Mn2SiO4 (Pnma): calculated and measured properties

### Curie-Weiss temperature
| source | value | notes |
|---|---|---|
| r2SCAN+U | -117 K | calculated |
| expt. | -163 K | orthorhombic |

### Mean speed of sound
| source | value | notes |
|---|---|---|
| r2SCAN+U | 4.01 km/s | calculated |
| expt. | 4.05 km/s | measured elastic constants |

### Static dielectric constant
| source | value | notes |
|---|---|---|
| r2SCAN+U and HSE06 | 9.62 | calculated |
| r2SCAN+U, with HSE06's ε∞ | 9.6 | calculated |
| expt. | 8.5 | ceramic, microwave frequency, sintered in N2 |